Sc<sub>2</sub>InTe [R3m, No. 160] by PET-OMAD-S (machine-learned potential) → E<sub>f</sub> -0.68 eV per atom
CsI<sub>3</sub> (cesium triiodide) [R-3m, No. 166] by LDA (remark: doubtful: it includes the strain energy of another functional's geometry) → E<sub>f</sub> -1.08 eV per atom; vs lab value: CsI3 (Pnma): formation enthalpy = -361.9 kJ/mol, or -0.9377 eV/atom (298.15 K, National Bureau of Standards evaluation of measurements)
MoPt<sub>5</sub> [P-62m, No. 189] by PET-OMAD-S (machine-learned potential) → E<sub>f</sub> -0.22 eV per atom
PbGe<sub>7</sub>SeTe<sub>7</sub> [Cm, No. 8] by PBEsol → E<sub>f</sub> -0.13 eV per atom
BaGd<sub>2</sub>Se<sub>3</sub> [C2/m, No. 12] by r²SCAN → E<sub>f</sub> -2.12 eV per atom
Co<sub>4</sub>Pd<sub>5</sub>PtNi<sub>2</sub> [P1, No. 1], 40% unlike-species pairs, P1 ordering by HSE06 (remark: doubtful: it includes the strain energy of another functional's geometry) → E<sub>f</sub> -0.26 eV per atom
Ir<sub>2</sub>AgRh<sub>3</sub>Ni<sub>2</sub>Al<sub>8</sub> [Amm2, No. 38] by optB88-vdW (remark: doubtful: it includes the strain energy of another functional's geometry) → E<sub>f</sub> -0.74 eV per atom
RbBiS2 [R-3m] by HSE06 (remark: doubtful: it includes the strain energy of another functional's geometry) → E<sub>f</sub> -0.79 eV per atom
TiCo<sub>5</sub>Pt<sub>4</sub> [P4/mmm, No. 123] by PBEsol → E<sub>f</sub> -0.05 eV per atom
Au<sub>7</sub>Ag [Fm-3m, No. 225] by HSE06 → E<sub>f</sub> -0.02 eV per atom
cubic perovskite CaNbO<sub>3</sub> [Pm-3m, No. 221] by optB88-vdW → E<sub>f</sub> -3.09 eV per atom
Cs<sub>2</sub>PtF<sub>5</sub> [P4/mmm, No. 123] by PBEsol → E<sub>f</sub> -2.11 eV per atom
UAu2B2C [I4/mmm] by PBEsol → E<sub>f</sub> 0.05 eV per atom
Pb<sub>3</sub>Be<sub>4</sub>S<sub>3</sub>Te<sub>4</sub> [R3m, No. 160] by PET-OMat-S (machine-learned potential) → E<sub>f</sub> -0.37 eV per atom
Cs2Na2HgSb2 [R-3m] by AM05 (remark: doubtful: it includes the strain energy of another functional's geometry) → E<sub>f</sub> -0.34 eV per atom
Ti2Pt8Zn3InGa2 [I4/mmm] by LDA (remark: doubtful: it includes the strain energy of another functional's geometry) → E<sub>f</sub> -0.63 eV per atom
Hf<sub>3</sub>AuCu<sub>2</sub>Zn<sub>3</sub> [P-62m, No. 189] by r²SCAN → E<sub>f</sub> -0.31 eV per atom
Zr<sub>4</sub>Ag<sub>3</sub>Au<sub>5</sub> [I4mm, No. 107] by MACE-MPA-0 (machine-learned potential) → E<sub>f</sub> -0.27 eV per atom
CoCu3In4 [P4/mmm] by MACE-MPA-0 (machine-learned potential) (remark: doubtful: it relaxed to a cell whose proportions differ from the given one's by over 8%) → E<sub>f</sub> 0.13 eV per atom
SrPdAs [P-6m2, No. 187] by HSE06 → E<sub>f</sub> -1.12 eV per atom
HgIn<sub>4</sub>Sb<sub>4</sub>Se [R3m, No. 160] by PBEsol → E<sub>f</sub> -0.11 eV per atom
Mg<sub>4</sub>Hg<sub>2</sub>STe<sub>5</sub> [P3m1, No. 156] by optB88-vdW (remark: doubtful: it includes the strain energy of another functional's geometry) → E<sub>f</sub> -0.60 eV per atom
Ba<sub>4</sub>Sr<sub>6</sub>PdAu [Pmmm, No. 47] by BEEF-vdW (remark: doubtful: it includes the strain energy of another functional's geometry) → E<sub>f</sub> -0.25 eV per atom
GaAl<sub>2</sub>B<sub>2</sub>As<sub>5</sub> [R3m, No. 160] by r²SCAN → E<sub>f</sub> -0.18 eV per atom
Ga<sub>2</sub>Al<sub>4</sub>AsP<sub>5</sub> [P3m1, No. 156] by HSE06 → E<sub>f</sub> -0.64 eV per atom
monoclinic Sn₄SSeTe₂ [C2/m] by LAK (remark: doubtful: it includes the strain energy of another functional's geometry) → E<sub>f</sub> -0.20 eV per atom
RbKCuP [P2<sub>1</sub>/m, No. 11] by LDA (remark: doubtful: it includes the strain energy of another functional's geometry) → E<sub>f</sub> -0.32 eV per atom
SnCd<sub>4</sub>Se<sub>2</sub>Te<sub>3</sub> [R3m, No. 160] by PBEsol → E<sub>f</sub> -0.35 eV per atom
Nb<sub>3</sub>RhCo<sub>4</sub>Ir<sub>4</sub> [P2/m, No. 10] by PET-OMat-S (machine-learned potential) → E<sub>f</sub> -0.39 eV per atom
MgAgAlSe3 [Cm] by LDA (remark: doubtful: it includes the strain energy of another functional's geometry) → E<sub>f</sub> -0.76 eV per atom
ordered Hg<sub>0.25</sub>Cd<sub>0.75</sub>S [R3m, No. 160] by HSE06 (remark: doubtful: it includes the strain energy of another functional's geometry) → E<sub>f</sub> -0.61 eV per atom
Hg3ZnS2Se2 [Cmm2] by rev-vdW-DF2 (remark: doubtful: it includes the strain energy of another functional's geometry) → E<sub>f</sub> -0.30 eV per atom